When B27-TiB is calculated with r²SCAN, the lattice constant a is 6.111 Å, the lattice constant b is 3.049 Å, the lattice constant c is 4.562 Å, the density is 4.585 g/cm³ and the mean distance to the nearest neighbour is 2.081 Å. In experiments on it, a = 6.14, b = 3.06, c = 4.57 Å (polycrystal, Debye-Scherrer X-ray powder diffraction, on the paper's own axes) and the density is 4.56 g/cm³ (orthorhombic, theoretical (X-ray) density).

When SnGe₃Si₂N₈ (R3m) is calculated with r²SCAN, the lattice constant a is 5.817 Å, the lattice constant c is 14.20 Å, the density is 6.045 g/cm³ and the mean distance to the nearest neighbour is 1.885 Å.

We ran r²SCAN on GaIn₄P₂Sb₃ (R3m) and found that its lattice constant a is 4.391 Å, its lattice constant c is 53.93 Å, its density is 5.290 g/cm³, its mean distance to the nearest neighbour is 2.624 Å, its shortest distance from Sb to its first shell of neighbours is 2.681 Å and its longest distance from Sb to its first shell of neighbours is 2.834 Å.

We ran HSE on CdZn₃Be₂Se₂Te₄ (C2) (ε_[100] = -1%, uniaxial) and found that its lattice constant a is 5.808 Å, its lattice constant b is 17.93 Å, its lattice constant c is 5.887 Å, its density is 5.390 g/cm³, its mean distance to the nearest neighbour is 2.498 Å and its shortest distance from Be to its first shell of neighbours is 2.349 Å.